Computed values

## Mo2SSe3, isolated sheet, +0.75% biaxial strain in its plane
r2SCAN meta-GGA results
remark: doubtful
ionization potential: 5.9 eV

## Mg3ZnSe4 (space group C2/m)
PBEsol+D3(BJ) results
calculated minimum direct band gap: 1.085 eV

## Ba2ZrHfO6 (space group P4/mmm), started as Pmmm
vdW-DF-cx results
remark: doubtful: it includes the strain energy of another functional's geometry
formation enthalpy: -3.7 eV per atom

## CoNi2AgAl4 (space group P4/mmm)
DFT-LDA results
calculated band gap: 0.0 eV

## Pb2TiSnO6 (space group P4/mmm)
HSE06 hybrid DFT results
calculated minimum direct band gap: 3.094 eV

## δ-WN
DFT (PBEsol) results
mean atomic volume: 10 Å3/atom
expt.: volume 10.23 Å³/atom (diffraction)

## ScCd2AsO6 (space group P4/mmm)
DFT (PBEsol) results
mean atomic volume: 12 Å3/atom

## Ga2AlAs3 (space group Imm2)
PET-OMat-S (machine-learned potential) results
remark: without LO-TO splitting
highest phonon wavenumber at q = 0 (without LO–TO splitting): 346 cm⁻¹

## zinc-blende GaN, +1.5% biaxial strain in the (001) plane
DFT (PBE) results
density: 5.829 g/cm3
mean nearest-neighbour distance: 1.979 angstrom
minimum first-shell coordination distance d_min of N: 1.979 angstrom
longest N–X distance (X = first-shell neighbor): 1.979 angstrom
strain perpendicular to the (001) plane: -1.581 %
expt.: unstrained GaN (zincblende, F-43m): density 6.095 g/cm³

## MgZnO2 (space group Pmc2_1)
DFT (PBEsol) results
mean atomic volume: 12 Å3/atom

## CaSrSn2O6 (space group P4/mmm)
HSE06@PBE results
calculated minimum direct band gap: 4.234 eV

## ZrTiO4 (space group I-4m2)
rigid-ion Morse (force field) results
shear modulus (VRH average): 76.72 GPa
E_Hill: 203.3 GPa
c11: 426.6 GPa
c12: 102.7 GPa
c13: 122.6 GPa
c33: 245.3 GPa
expt.: ZrTiO4 (alloy, Pbcn): Young's modulus 161 GPa (impulse excitation on ceramics of several porosities)